Computed values

## fcc Fe (space group Fm$\bar{3}$m)
r²SCAN results
remark: not the ground state; doubtful
mean atomic volume: 12.2 Å³/atom
observed: volume = 11.58 Å³/atom (diffraction)

## Ge3 O8 Sn1 (space group C2), cell parameters taken from SnSi$_3$O$_8$
HSE06@PBE results
theoretical lowest direct band-gap energy E$_{dir}$: 4.588 eV